Formula, Symmetry, Theory, Cell volume per atom [Å3/atom], expt.
rock-salt HfN, -, PBEsol+SOC, 11.3, volume = 11.53 Å³/atom (diffraction)
NaCl-type BiSc, -, PBEsol, 26.2, -
AuCu3-type LuPt3, -, r2SCAN, 16.6, volume = 16.33 Å³/atom (diffraction)
TaHfC2, No. 164, SevenNet-l3i5 (machine-learned potential), 12.5, -